Compound; Space group; System; Theory; Remark; Theoretical band gap [eV]; lab value
rhombohedral bismuth; R-3m, no. 166; -; WC; -; 0.00; smallest direct gap = 0.01 eV (semimetal, gap at L point, approximate)
BaCuMnSe3; P21/m, no. 11; -; DFT-r2SCAN; -; 0.00; -
fluorite-type lead dioxide; -; -; GW (G0W0 from PBEsol); -; 0.00; PbO2 (β, P42/mnm): optical gap = 1.7 eV
Mg2PN3; Cmc21; +2.4% uniaxial strain along [010], other dimensions held; DFT-r2SCAN; -; 4.10; unstrained Mg2PN3 (Cmc21): optical gap = 5.0 eV (at an unstated temperature, by diffuse reflectance spectroscopy)
Ge2TeSe6; C2/m, no. 12; with the lattice vectors of Sn2TeSe6; DFT (LDA); -; 0.00; -
Hf4MnPd3; P4/mmm, no. 123; -; BEEF-vdW; -; 0.00; -
CSe2 (carbon diselenide); Pbcn, no. 60; -; PBEsol+D3; -; 2.42; -
Pb5Ge2Sn3; Imm2, no. 44; -; DFT-r2SCAN; -; 0.00; -
Pd3Sn4; R-3m; -; DFT-HSE06; -; 0.00; -
PtNi4; I4/mmm, no. 139; FM state; DFT (LDA); -; 0.00; -
Sr2MgRhO6; R-3, no. 148; -; DFT-r2SCAN; doubtful: a missing or small moment may come from starting with too little spin, or none; 0.00; -
Cr6InP; Pm-3, no. 200; -; AM05; -; 0.00; -
NaSbV4O12; P-1, no. 2; ε_biax = +3% in the (001) plane, all other strains zero; DFT-PBEsol; -; 1.60; -
Bi2Si3S9; P63/m, no. 176; -; TASK; -; 2.90; -
As4N6O; Pnnm, no. 58; -; DFT (LDA); -; 2.42; -
Mg2Ir4InGe3; P-4m2; -; DFT-HSE06; -; 0.00; -
W3Ta2NbAl2; Pm, no. 6; -; AM05; -; 0.00; -
Fe2Si8As3P5; P1; P1 order with 42% unlike pairs; LAK; -; 1.50; -
Ca2FeMoO6; Fm-3m, no. 225; -; mBEEF; -; 0.00; -
InBr (indium(I) bromide); Cmcm, no. 63; -3% biaxial strain parallel to (010); HSEsol; -; 0.72; unstrained InBr (Cmcm): band gap = 2.13 eV (single crystal, 2 K, wavelength-modulated absorption)
Ca2AsI; P3m1, no. 156; +1.12% [0001]/[1-100] shear strain; DFT (LDA); -; 1.87; -
Ca2OsBiO6; R-3, no. 148; -; GW (G0W0 from r²SCAN); -; 1.28; -
Rb2PbSe2; Ibam; on the lattice of Rb2PbTe2; HSE12; -; 2.26; -
beta-molybdenum digermanide; I4/mmm, no. 139; -; DFT-HSE06; -; 0.00; MoGe2 (phase not stated): band gap = 0 eV (metallic, no gap)